Mg3Be4Te7 [P21] by DFT (r2SCAN) => formation energy -0.68 eV per atom
Cs$_2$Sc$_4$O$_7$ [P2$_1$/c] by r²SCAN+rVV10 => formation energy -3.33 eV per atom
Ta$_7$Si$_5$As$_6$Se [P$\bar{4}$m2] by DFT (r2SCAN) => formation energy -0.53 eV per atom
Ca$_3$NTe [Pm$\bar{3}$m] by DFT (r2SCAN) => formation energy -1.21 eV per atom
MgNb$_4$O$_{10}$ [P1] by DFT (r2SCAN) => formation energy -2.85 eV per atom
Cs$_4$KAu$_3$Cl$_2$ [P4mm] by r²SCAN+rVV10 => formation energy -1.11 eV per atom
CePmN$_2$ [Fd$\bar{3}$m] by DFT (r2SCAN) => formation energy -1.70 eV per atom
LiLa$_2$TaO$_6$ [P2$_1$/c] by hybrid DFT (HSE06) => formation energy -3.23 eV per atom
HoCuIn [P$\bar{6}$2m] by DFT (r2SCAN) => formation energy -0.51 eV per atom
Cu$_2$GeS$_3$ [Imm2] by hybrid DFT (HSE06) => formation energy -0.43 eV per atom [measured: Cu2GeS3 (Cc): formation enthalpy -213.7 kJ/mol (298 K, EMF with Cu4RbCl3I2 solid electrolyte)]
Mg$_3$Mn(BF$_4$)$_8$ [C2/m] by r²SCAN+rVV10 => formation energy -3.25 eV per atom
BaGeAs$_2$O$_6$ [Pa$\bar{3}$] by DFT (r2SCAN) => formation energy -1.77 eV per atom
Ge$_4$Se$_3$S [Pm] by r²SCAN+rVV10 => formation energy -0.23 eV per atom
RbYTi$_2$O$_6$ [P4/mmm] by DFT (r2SCAN) => formation energy -3.31 eV per atom
NaCaPt$_6$Au$_2$B$_2$ [P6/mmm] by DFT (r2SCAN) => formation energy -0.59 eV per atom
ScNbC2 [R-3m] by DFT (r2SCAN) => formation energy -0.75 eV per atom